Q: What does DFT-r2SCAN give for Nb3WAl2C2 in P3m1 (remark: without LO-TO splitting)?
A: The highest zone-center phonon is 647 cm-1.

Q: What does PET-OMAD-S (machine-learned potential) give for LiTaO3 in P6322 (remark: without LO-TO splitting)?
A: The highest zone-center phonon is 847 cm-1.

Q: What does DFT-r2SCAN give for trigonal WMoC (tungsten molybdenum carbide) in P3m1, no. 156 (remark: without LO-TO splitting)?
A: The highest zone-center phonon is 613 cm-1.

Task: estimate the PET-OMAD-S (machine-learned potential) result for half-Heusler MgAuSn in F-43m (remark: without LO-TO splitting).
Answer: highest zone-center phonon 212 cm-1

Q: What does DFT-PBEsol give for hexagonal intermetallic KSnBi in P6_3mc, no. 186 (remark: without LO-TO splitting)?
A: The highest zone-center phonon is 152 cm-1.

Task: estimate the DFT-PBEsol result for padmaite (BiPdSe) (remark: without LO-TO splitting).
Answer: highest zone-center phonon 181 cm-1

Task: estimate the PET-MAD-S 1.6 (machine-learned potential) result for trigonal ordered Mg0.5Zn0.5Se in P3m1, no. 156 (remark: without LO-TO splitting).
Answer: highest zone-center phonon 294 cm-1

Q: What does DFT-PBE give for TaWMo2 in Fm-3m (remark: without LO-TO splitting)?
A: The highest zone-center phonon is 229 cm-1.

Q: What does DFT-PBE give for tetragonal intermetallic AlMo3 in P4/mmm, no. 123 (remark: without LO-TO splitting)?
A: The highest zone-center phonon is 339 cm-1.

Task: estimate the PET-OMAD-S (machine-learned potential) result for zinc-blende BeSe in F-43m (at 4 GPa) (remark: without LO-TO splitting).
Answer: highest zone-center phonon 543 cm-1
In experiments on BeSe (F-43m), the highest zone-centre phonon is 501 cm⁻¹ (film, Raman scattering).

Task: estimate the DFT-PBEsol result for B1 strontium selenide (remark: without LO-TO splitting).
Answer: highest zone-center phonon 137 cm-1
As measured, SrSe (Fm-3m) has a zone-centre TO phonon of 141 cm⁻¹.

Q: What does DFT-PBEsol give for WSi in Pm-3m (remark: without LO-TO splitting)?
A: The highest zone-center phonon is 283 cm-1.